DFT results

When PtPdMnO6 (#163) (FM) is calculated with LDA+U, the net magnetization is 0.33 μB/atom.
When Ir3Al3Ti2 (#166) is calculated with DFT (r2SCAN), the average volume per atom is 14.8 Å3/atom.
When ZrFe2Cu6S8 (#115) is calculated with DFT (r2SCAN) (remark: not the ground state), the spin polarization near EF is 28.41 % and the maximum spin magnetic moment on a single atom is 3.220 μ_B.
We ran SevenNet-0 (machine-learned potential) on Sr2Bi2O7 (C2/m) and found that its isotropic shear modulus μ (Hill approximation) is 12.97 GPa, its Young's modulus E in the Hill approximation is 36.10 GPa, its isotropic Poisson ratio (VRH) is 0.392, its vL (polycrystal) is 3.725 km/s, its aggregate shear-wave velocity VS is 1.573 km/s and its Debye temperature derived from elastic moduli is 194.1 K.
When Ni2HgO4 (#227) is calculated with PBE+U, the E_form is -0.85 eV per atom.
When AlGa6As6Sb (#160) is calculated with DFT (PBEsol), the average volume per atom is 23.5 Å3/atom.
When Fe2Rh5Pt (I4/mmm) is calculated with OFR2, the DOS near EF (about ±0.2 eV) is 0.882 states/eV per atom, the spin polarization near EF is 13.12 % and the maximum spin magnetic moment on a single atom is 3.145 μ_B.
When Pb7STe6 (#166) (at a pressure of 2 GPa) is calculated with DFT (PBEsol), the calculated lowest direct bandgap is 0.458 eV.
We ran SevenNet-l3i5 (machine-learned potential) on InCu2AgPd2 (#187) and found that its isotropic shear modulus μ (Hill approximation) is 22.29 GPa, its Young's modulus E in the Hill approximation is 63.17 GPa, its C11 is 175.9 GPa, its C12 is 141.5 GPa, its C13 is 77.24 GPa and its C33 is 205.1 GPa.
We ran PET-MAD-S 1.6+D3(BJ) (machine-learned potential) on InGeTe3 (R-3) (-4.5% biaxial strain in the (0001) plane) and found that its strain energy is 36.57 meV per atom and its half-trace of the in-plane stress tensor (compression negative) is -4.465 GPa.
We ran TPSS on ScTaCoSi2 (C2/m) (remark: doubtful: it includes the strain energy of another functional's geometry) and found that its E_form is -0.74 eV per atom.
In the lab, As4S3 (Pnma) shows a = 9.12, b = 7.99, c = 10.1 Å (diffraction, on the paper's own axes) and a density of 3.58 g/cm³ (dimorphite, measured density). When dimorphite (As4S3) is calculated with HSE06+D3 (remark: doubtful: the cell may not be fully relaxed), the c is 10.57 angstrom and the D_calc is 3.263 g/cm3.